First-principles data

Within DFT-PBE, InBAs2 (P-4m2) (+4.5% biaxial strain in the (001) plane) (remark: without LO-TO splitting) is found to have a top zone-centre optical mode of 530 cm^-1. HfZr (P-6m2) (-3% biaxial strain in the (0001) plane) was studied in DFT-PBEsol (remark: without LO-TO splitting), where its top zone-centre optical mode equals 147 cm^-1. ordered Mg0.5Hg0.5Se (P3m1) was studied in MACE-MPA-0 (machine-learned potential) (remark: without LO-TO splitting), where its top zone-centre optical mode equals 248 cm^-1. Within PET-OMat-S (machine-learned potential), HSbTe3 (R-3) (remark: without LO-TO splitting) is found to have a top zone-centre optical mode of 689 cm^-1. ordered AlAs0.5Sb0.5 (R3m) (-1.5% (0001) biaxial strain) was studied in PBE+D3(BJ) (remark: without LO-TO splitting), where its top zone-centre optical mode equals 368 cm^-1. Within DFT-PBEsol, cubic perovskite HgCsF3 (remark: without LO-TO splitting) is found to have a top zone-centre optical mode of 361 cm^-1. Within PET-OMat-S+D3(BJ) (machine-learned potential), Nb2TaAsO10 (P-4) (remark: without LO-TO splitting) is found to have a top zone-centre optical mode of 992 cm^-1. Al2InBP4 (P3m1) (+1.5% [0001] uniaxial strain, lateral dimensions fixed) was studied in PET-OMAD-S (machine-learned potential) (remark: without LO-TO splitting), where its top zone-centre optical mode equals 659 cm^-1. SiGe (P-6m2) was studied in DFT-PBE (remark: without LO-TO splitting), where its top zone-centre optical mode equals 469 cm^-1. In the lab, Si0.5Ge0.5 (diamond-type random alloy, Fd-3m) shows a highest zone-centre phonon of 490 cm⁻¹ (film, 300 K, Raman scattering). Within DFT-PBE, Sb2AlP2As (P3m1) (remark: without LO-TO splitting) is found to have a top zone-centre optical mode of 482 cm^-1. Within PET-OMAD-S (machine-learned potential), Cs2AuInCl6 (P4/mmm) (remark: without LO-TO splitting) is found to have a top zone-centre optical mode of 286 cm^-1. Al3Sb (I4/mmm) was studied in PET-OMat-S (machine-learned potential) (remark: without LO-TO splitting), where its top zone-centre optical mode equals 209 cm^-1. CdHgSSe (P3m1) (+2% biaxial strain in the (0001) plane) was studied in DFT-PBE (remark: without LO-TO splitting), where its top zone-centre optical mode equals 225 cm^-1. Within SevenNet-l3i5 (machine-learned potential), CuLiF2 (P4/mmm) (remark: doubtful: it relaxed to a cell whose proportions differ from the given one's by over 8%; without LO-TO splitting) is found to have a top zone-centre optical mode of 297 cm^-1. Within MACE-MPA-0 (machine-learned potential), ordered CoGe0.125Si0.875 (R3) (remark: without LO-TO splitting) is found to have a top zone-centre optical mode of 418 cm^-1. YBiO2Te (I4mm) (+1.6% uniaxial strain parallel to [100]) was studied in PBE+D3(BJ) (remark: without LO-TO splitting), where its top zone-centre optical mode equals 459 cm^-1. boron nitride (BN) (Fmm2) (-3% [010] uniaxial strain, lateral dimensions fixed) was studied in rev-vdW-DF2 (remark: without LO-TO splitting), where its top zone-centre optical mode equals 1348 cm^-1. As measured, unstrained BN (hexagonal, AA' stacking, P63/mmc) has a highest zone-centre phonon of 1366 cm⁻¹ (Raman spectroscopy). Within PET-OMat-S (machine-learned potential), AuPdMn2 (Fm-3m) (remark: not the ground state; without LO-TO splitting) is found to have a top zone-centre optical mode of 182 cm^-1. Cu6GeGa (Pmm2) was studied in SevenNet-l3i5 (machine-learned potential) (remark: without LO-TO splitting), where its top zone-centre optical mode equals 230 cm^-1. Within MACE-MPA-0 (machine-learned potential), SbCrN (P4/nmm) (remark: without LO-TO splitting) is found to have a top zone-centre optical mode of 493 cm^-1. Nb2Se5 (Pmmn) was studied in SevenNet-0 (machine-learned potential) (remark: without LO-TO splitting), where its top zone-centre optical mode equals 304 cm^-1. Within PBE+D3(BJ), 2H-WSSe (P63mc) (remark: without LO-TO splitting) is found to have a top zone-centre optical mode of 416 cm^-1. In experiments on WSSe (Janus 2H-type monolayer, P3m1), the highest zone-centre phonon is 420 cm⁻¹ (monolayer, 298 K, Raman). Within DFT (LDA), NbYCd2O6 (Fm-3m) (remark: without LO-TO splitting) is found to have a top zone-centre optical mode of 914 cm^-1. Within PET-MAD-S 1.6 (machine-learned potential), potassium tetrafluoroargentate(II) (K2AgF4) (I4/mmm) (remark: without LO-TO splitting) is found to have a top zone-centre optical mode of 495 cm^-1. Within DFT-PBE, a sheet of PbSe (remark: without LO-TO splitting) is found to have a top zone-centre optical mode of 168 cm^-1. ordered Hg0.5Zn0.5Te (R3m) was studied in PET-OMAD-S (machine-learned potential) (remark: without LO-TO splitting), where its top zone-centre optical mode equals 174 cm^-1. lithium fluoride (LiF) was studied in RPBE+D3 (remark: without LO-TO splitting), where its top zone-centre optical mode equals 250 cm^-1. Measurements on it find a highest zone-centre phonon of 305.2 cm⁻¹. Within DFT (LDA), rubidium lead bromide (RbPbBr3) (Pm-3m) (at 2 GPa) (remark: without LO-TO splitting) is found to have a top zone-centre optical mode of 157 cm^-1. AlInO3 (R32) was studied in SevenNet-l3i5+D3(BJ) (machine-learned potential) (remark: without LO-TO splitting), where its top zone-centre optical mode equals 688 cm^-1. Within DFT-PBE, ordered AlP0.5As0.5 (R3m) (+0.75% uniaxial strain parallel to [11-20]) (remark: without LO-TO splitting) is found to have a top zone-centre optical mode of 407 cm^-1. Within r²SCAN+D3(BJ), YPaO4 (I41/amd) (+3% biaxial strain in the (001) plane) (remark: without LO-TO splitting) is found to have a top zone-centre optical mode of 648 cm^-1. Within MACE-MPA-0 (machine-learned potential), AlGaO3 (Pm-3m) (remark: without LO-TO splitting) is found to have a top zone-centre optical mode of 753 cm^-1.